Simulation summary

At the LDA level, Tl4H2SeSBr2 [Pm] shows a V/N of 24.5 Å³/atom.
At the LDA level, Sn2PbZnP3Sb [P1] (+1% (100) biaxial strain) (remark: without LO-TO splitting) shows a top zone-centre optical mode of 335 cm⁻¹.
According to HSE06, InCu2LaO4 [P-3m1] (-1.5% (0001) biaxial strain) has a lowest optical phonon frequency at Γ (imaginary shown as negative) of 33.33 cm⁻¹.
According to r²SCAN+D3(BJ), GaInTe2 [P3m1] (+2.4% (0001) biaxial strain) has an E_strain of 8.718 meV atom⁻¹ and a direction-averaged in-plane stress σip (positive for tension) of 1.691 GPa.
According to PET-OMat-S+D3(BJ) (machine-learned potential), Sc2YAl2N5 [R3m] (+3% biaxial strain in the (0001) plane, other dimensions held) has an E_strain of 29.30 meV atom⁻¹ and a direction-averaged in-plane stress σip (positive for tension) of 13.77 GPa.
At the r2SCAN level, In3AgP2Se2 [P-4m2] (remark: doubtful) shows an isotropic average of the lattice thermal conductivity tensor at room temperature of 2.269 W m⁻¹ K⁻¹, a 300 K lattice thermal conductivity (LTC) transverse to the c axis of 2.787 W m⁻¹ K⁻¹ and an isotropic average of the lattice thermal conductivity tensor at room temperature in the absence of isotopic disorder of 2.279 W m⁻¹ K⁻¹.
According to PBEsol, TaScMg2O6 [R3] (+1.5% biaxial strain in (0001), no Poisson relaxation) has a total (electronic + ionic) dielectric constant of 21.2.
At the rVV10 level, SnKFI2 [P21/m] shows a lattice constant a of 8.308 Å, a unit-cell edge length b of 4.555 Å, a cell length c of 9.047 Å, a ρ of 4.449 g/cm^3, an average nearest-neighbour interatomic distance of 2.684 Å and a conventional unit cell angle β of 110.1 degrees.
According to PBEsol, LaHSe2 [P21/m] has a V/N of 24.0 Å³/atom.
According to PET-MAD-S 1.6 (machine-learned potential), BiTaNa2O6 [R3] (under 4 GPa) has a V/N of 12.0 Å³/atom.
According to WC, Au2Pd3Ba [P6/mmm] (remark: doubtful: it includes the strain energy of another functional's geometry) has a ΔEf of -0.46 eV atom⁻¹.
At the r2SCAN level, HfY2MgO6 [R-3] (remark: without LO-TO splitting) shows a top zone-centre optical mode of 700 cm⁻¹.
At the vdW-DF2 level, Ag3ScY2O6 [C2/m] (remark: doubtful) shows a hole effective mass mh* harmonically averaged over directions of 0.813 m_e.
At the PBEsol level, InAgZr2 [Cmmm] shows a lowest optical phonon frequency at Γ (imaginary shown as negative) of 84.31 cm⁻¹, a λ of 0.496 and an electron mean free path (EMFP) at room temperature of 4.648 nm.
According to GFN1-xTB (tight binding), GeSi7 [Cm] (-2.4% (001) biaxial strain) has a calculated minimum direct band gap of 0.766 eV.
According to optB88-vdW, SrCaGe2 [Amm2] has an average DOS within approximately ±0.4 eV of the Fermi level of 0.409 states/eV per atom and a mixing enthalpy with respect to Cmcm SrGe and Cmcm CaGe of 13.53 meV atom⁻¹.
At the HSE06 level, PbZn3SSe3 [P3m1] shows a V/N of 25.5 Å³/atom.
According to PBEsol, RbAsCl3F [P1] has a ρ of 2.633 g/cm^3 and an average nearest-neighbour interatomic distance of 2.320 Å.
According to r2SCAN, K4SeTe [P4/mmm] has a ΔEf of -1.25 eV atom⁻¹.
At the r2SCAN level, ReAlSn [I4mm] shows a calculated band-gap energy of 0.50 eV.
According to HISS, Ir4P4Te3S [R3] (+3% (0001) biaxial strain) has a calculated band-gap energy of 2.00 eV.
According to PBEsol, CuLaP [I41md] has an average DOS within approximately ±0.2 eV of the Fermi level of 0.648 states/eV per atom, a G_VRH of 66.89 GPa, a Young's modulus E in the Hill approximation of 165.4 GPa, a C11 of 174.3 GPa, a C12 of 69.47 GPa and a C13 of 61.09 GPa.
According to PBEsol, Pd3TaTi2Ge3 [Amm2] has a lowest optical phonon frequency at Γ (imaginary shown as negative) of 95.32 cm⁻¹.
According to MACE-MPA-0 (machine-learned potential), ZnTeO4 [P2/c] (+3.6% (010) biaxial strain) has an E_strain of 20.50 meV atom⁻¹ and a direction-averaged in-plane stress σip (positive for tension) of 7.463 GPa.
At the GAM level, AlGaTeS [P3m1] (-1.6% (0001) biaxial strain) shows a calculated band-gap energy of 0.99 eV.
At the optB88-vdW level, TiRh3 [Pm-3m] (+3% uniaxial strain along [001]) shows a V/N of 14.4 Å³/atom. In the lab, unstrained TiRh3 (Pm-3m) shows a volume of 13.96 Å³/atom (diffraction).
According to r2SCAN, Ga6InP5As2 [R3m] has a ΔEf of -0.46 eV atom⁻¹.
At the PBEsol level, FeMnB2 [Amm2] (+3% (001) biaxial strain) shows a magnetic moment of 0.77 μB/atom. As measured, unstrained FeMnB2 (alloy, Pnma) has a saturation moment per atom of 0.6816 μB (magnetometry).
At the PBEsol level, InHI [Immm] shows a lowest optical phonon frequency at Γ (imaginary shown as negative) of 25.48 cm⁻¹, a one-third of the trace of the high-frequency dielectric tensor of 7.001 and a n∞ (orientational average) of 2.646.
According to rev-vdW-DF2, Sn2BaN2 [R-3m] (remark: doubtful: the gap is so narrow that the bands may be crossed or inverted) has a calculated minimum direct band gap of 0.171 eV.
According to BKS (force field), silica [C2221] has a V/N of 14.8 Å³/atom. As measured, SiO2 (C2221) has a volume of 15.08 Å³/atom (diffraction).
At the r2SCAN level, Li9NSe3 [Pm-3m] shows a V/N of 14.1 Å³/atom.